Calculated properties

Task: estimate the r2SCANh result for SrNbO2N (I212121).
Answer: calculated minimum direct band gap 1.43 eV, theoretical density 5.77 g/cm³ and energy relative to the most stable decomposition products 19 meV/atom
Experimentally, SrNbO2N (perovskite, I4/mcm) has a band gap of 1.8 eV (powder, UV-vis diffuse reflectance spectroscopy).

Q: What does GGA-PBE give for LiSi2N3 (Cmc21)?
A: The calculated minimum direct band gap is 5.48 eV.

Task: estimate the HSE result for K3AlF6 (I4/m).
Answer: calculated minimum direct band gap 8.76 eV and theoretical density 2.72 g/cm³

Task: estimate the HSE result for K4BeAs2 (R-3m).
Answer: calculated minimum direct band gap 1.55 eV, theoretical density 2.17 g/cm³ and energy relative to the most stable decomposition products -62 meV/atom

Task: estimate the HSE result for SrWO4 (I41/amd).
Answer: calculated minimum direct band gap 6.23 eV, theoretical density 5.44 g/cm³ and energy relative to the most stable decomposition products 27 meV/atom
Experiment gives SrWO4 (scheelite, I41/a) a density of 6.354 g/cm³.

Task: estimate the r²SCAN result for I2O5 (P21/c).
Answer: calculated minimum direct band gap 3.28 eV

Task: estimate the HSE result for K2Mn4GeTe3 (Amm2).
Answer: calculated minimum direct band gap 1.51 eV

Task: estimate the r2SCAN+U result for ilmenite-type MnVO3 (P-1).
Answer: calculated minimum direct band gap 1.41 eV

Q: What does HSE give for SnSb2O6 (P-31m)?
A: The calculated minimum direct band gap is 2.87 eV, the theoretical density is 5.88 g/cm³ and the energy relative to the most stable decomposition products is 132 meV/atom.

Q: What does r2SCAN+U give for FeTcF6 (P-1)?
A: The calculated minimum direct band gap is 2.45 eV.

Q: What does r²SCAN give for LiLuMgAs2 (P3m1)?
A: The calculated minimum direct band gap is 2.24 eV.

Q: What does HSE give for Mg4O(SO4)3 (P-43m)?
A: The calculated minimum direct band gap is 7.05 eV.

Task: estimate the HSE result for Ge5As2Te (C2/m).
Answer: calculated minimum direct band gap 0.45 eV and calculated band gap with SOC 0.16 eV

Task: estimate the HSE result for Cs3MnBr5 (I4/mcm).
Answer: calculated minimum direct band gap 5.13 eV

Task: estimate the HSE result for Ca2NbO4 (Cmmm).
Answer: calculated minimum direct band gap 0.82 eV

Q: What does HSE give for Y2VO4(AsO4) (I-4m2)?
A: The calculated minimum direct band gap is 5.06 eV.

Q: What does HSE give for ScAlN2 (P3m1)?
A: The calculated minimum direct band gap is 4.58 eV.

Q: What does HSE give for CsNaTe (P63/mmc)?
A: The calculated minimum direct band gap is 2.67 eV.

Task: estimate the r2SCANh result for KAl3P2S2 (P-4m2).
Answer: calculated minimum direct band gap 2.93 eV, theoretical density 2.17 g/cm³ and energy relative to the most stable decomposition products 105 meV/atom

Task: estimate the HSE06+D3 result for Li2ZrI6 (R-3).
Answer: calculated minimum direct band gap 2.54 eV, theoretical density 5.07 g/cm³ and energy relative to the most stable decomposition products -25 meV/atom

Q: What does HSE give for Li2CuTaSe4 (Pma2)?
A: The calculated minimum direct band gap is 2.95 eV.

Task: estimate the r2SCAN+U result for MnTiF8 (Imm2).
Answer: calculated minimum direct band gap 3.19 eV

Task: estimate the HSE result for RbICl4 (I4/mcm).
Answer: calculated minimum direct band gap 3.33 eV

Q: What does GGA-PBE give for In4Hf3O12 (R3)?
A: The calculated minimum direct band gap is 2.52 eV.

Task: estimate the HSE result for Mg3Cr2N6 (P1).
Answer: calculated minimum direct band gap 1.74 eV

Q: What does r²SCAN give for Fe2(NH3)2N3H3 (R32)?
A: The calculated minimum direct band gap is 2.57 eV.

Task: estimate the HSE result for Na5Ag2Cl7 (R-3m).
Answer: calculated minimum direct band gap 3.64 eV

Task: estimate the HSE result for KMgPO4·H2O (Pmn21).
Answer: calculated minimum direct band gap 6.97 eV

Q: What does r2SCANh give for CuNbO3 (C2/m)?
A: The calculated minimum direct band gap is 2.04 eV and the theoretical density is 4.96 g/cm³.
In experiments on it, the smallest direct gap is 2.09 eV (powder, diffuse reflectance).

Q: What does HSE give for half-Heusler YPtSb?
A: The calculated minimum direct band gap is 0.79 eV.
Experimentally, YPtSb (F-43m) has a band gap of 0.16 eV (high-temperature resistivity).

Task: estimate the r2SCAN+U result for Na2OsVO6 (R3).
Answer: calculated minimum direct band gap 0.86 eV

Task: estimate the HSE result for LiCaClF2 (P4/nmm).
Answer: calculated minimum direct band gap 7.47 eV